compound, space group, case, expt., method, remark, result
ordered Ta₀.₇₅Nb₀.₂₅S₂, "Immm, orthorhombic", -, -, GGA-PBEsol, -, volume 20 Å³/atom
Pd₆VTa, "P4/mmm, tetragonal", "Hf_Ta defect, sublattice concentration 1/4", -, r²SCAN, -, lattice constant a 5.546 Å; lattice constant c 3.918 Å; mean distance from the doped site to its 12 nearest neighbours 2.801 Å; change in volume per atom 0.215 %
Zr2N2O, C2/m, "neutral Zr vacancy (5-fold site), 30-atom cell, from the pure elements", -, HSE, doubtful: it includes the strain energy of another functional's geometry, formation energy 11.1 eV
Zn₃CdSe₂Te₂(112̄0) slab, "P3m1, trigonal", 6.3 Å thick film, -, rMS-RPBEl, -, calculated band gap 2.2 eV
CuIrCa₂N, "P4/mmm, tetragonal", "Ru_Ir defect, sublattice concentration 1/6", -, SevenNet-l3i5 (machine-learned potential), -, substitution energy 0.3 eV
AlZnLa(100) slab, "C2/m, monoclinic", 7.6 Å thick film, -, LDA, -, work function 4.2 eV
ordered HgS₀.₅Te₀.₅, "I4̄2d, tetragonal", "Se_S defect, sublattice concentration 1/8", -, r2SCAN+D3(BJ)-ATM, -, substitution energy 0.0 eV
Mn₆V₅Ge, "Cmmm, orthorhombic", -, -, BEEF-vdW, doubtful: it includes the strain energy of another functional's geometry, formation energy -0.2 eV/atom
CuPd₃Y₄, "Pmm2, orthorhombic", "Cu_Y⁰ defect (next to 2 Cu and 5 Pd), supercell size: 32 atoms", -, GGA-PBEsol, -, density of states within about 0.4 eV of the Fermi level 0.683 states/eV per atom
AlB₃As₄(112̄0) slab, "R3m, rhombohedral", 7.0 Å thick film, -, HSE, -, calculated band gap 1.2 eV
Al₂GaInO₆, "R3m, rhombohedral", -, -, HSE, -, calculated widest gap near the Fermi level 4.119 eV; calculated gap between filled and empty levels 4.119 eV
SnNb₂Te₆, "C2/m, monoclinic", -, -, rVV10, -, density of states within about 0.4 eV of the Fermi level 0.584 states/eV per atom; shear modulus (Hill average) 15.45 GPa; Young's modulus (Hill average) 40.31 GPa; highest zone-centre vibration of the computed cell 223.1 cm⁻¹; Poisson's ratio (Hill average) 0.304
BiZnSrF, "P4/nmm, tetragonal", "Ge_Bi defect, sublattice concentration 1/8", -, r2SCAN+rVV10+SOC, -, substitution energy -0.2 eV
AgAsO₃(110) slab, "C2/m, monoclinic", 12.2 Å thick film, -, GGA-PBEsol, -, surface energy 0.7 J/m2
Ga₂Cu₉Sc, "R3̄m, rhombohedral", "In_Ga defect, sublattice concentration 1/8", -, r²SCAN, -, density of states within about 0.4 eV of the Fermi level 0.457 states/eV per atom
Mo₃Nb₂Hf₃C₄, "P3m1, trigonal", -, -, r2SCAN+SOC, -, density of states within about 0.4 eV of the Fermi level 0.678 states/eV per atom
AgCo₃Ir₂(112̄0) slab, "P3m1, trigonal", 4.0 Å thick film, -, PBEsol+DMFT, -, largest lasting moment of a d shell in the paramagnet 1.479 μB; largest instantaneous moment of a d shell 1.843 μB; mass enhancement of the quasiparticles 3.571
Nb₂CN, "Cmc2₁, orthorhombic", "Vac_N⁰ defect, 32-atom cell, chemical potentials of the pure elements", -, GGA-PBEsol, -, formation energy 3.6 eV
RhIrSrO₆, "P312, trigonal", -, -, GGA-PBEsol, -, density of states within about 0.4 eV of the Fermi level 0.654 states/eV per atom; spin polarisation near the Fermi level 10.69 %; largest spin moment on one atom 0.540 μB; energy of mixing from SrIr2O6 and SrRh2O6 in the P-31m structure -24.91 meV/atom
Al₃Cu₄Ag, "Pmma, orthorhombic", "Bᵢ⁰ defect, supercell size: 32 atoms", -, GGA-PBEsol, -, density of states within about 0.4 eV of the Fermi level 0.227 states/eV per atom
elpasolite BiNaCs₂Cl₆, -, "Biᵢ⁰ defect, supercell size: 30 atoms", "undoped BiNaCs2Cl6 (Fm-3m): optical gap = 3.1 eV (powder, diffuse reflectance)", LDA, -, calculated widest gap near the Fermi level 2.363 eV; calculated gap between filled and empty levels 0.000 eV
ordered WSe₀.₅Te₁.₅, "Pm, monoclinic", -, -, HSE06+D3(BJ), -, density of states within about 0.2 eV of the Fermi level 0.118 states/eV per atom
In2S3, R-3c, "(11-20) surface, 9.9 Å film", -, LDA, -, ionization energy 6.3 eV
CaTiS3, I4/mcm, -, -, r²SCAN, -, formation energy -1.8 eV/atom
NiUBa₂O₆, "Fm3̄m, cubic", -, -, LDA+U, -, net magnetic moment 0.2 μB/atom
GdS₂(001) slab, "P2₁/c, monoclinic", 15.5 Å thick film, -, GGA-PBEsol, -, largest spin moment on one atom 6.923 μB
W₁₆Ge₄GaSi₂₇, "I4mm, tetragonal", -, -, optB88-vdW, -, density of states within about 0.4 eV of the Fermi level 0.178 states/eV per atom
Ga₄Fe₄Y₃, "I4̄2m, tetragonal", "Vac_Ga⁰ defect, supercell size: 33 atoms", -, r²SCAN, -, density of states within about 0.4 eV of the Fermi level 0.747 states/eV per atom; spin polarisation near the Fermi level -13.83 %
InB₄P₅, "Cm, monoclinic", "Pᵢ⁰ defect, 30-atom cell, chemical potentials of the pure elements", -, GGA-PBEsol, -, formation energy 2.9 eV
In₃AgRh₂La₃, "P31m, trigonal", "La_In⁰ defect, supercell size: 27 atoms", -, HSE, -, density of states within about 0.4 eV of the Fermi level 0.509 states/eV per atom
MgBaF₄, "Cmcm, orthorhombic", -, "MgBaF4 (Cmc21): volume = 14.43 Å³/atom (10 K, diffraction)", PET-OMAD-S (machine-learned potential), -, volume 14 Å³/atom
MnMgGe, -, "slab cut parallel to the (100) plane, t ≈ 8 Å, outermost Mg atoms replaced with Zn", -, r²SCAN, doubtful, work function 4.3 eV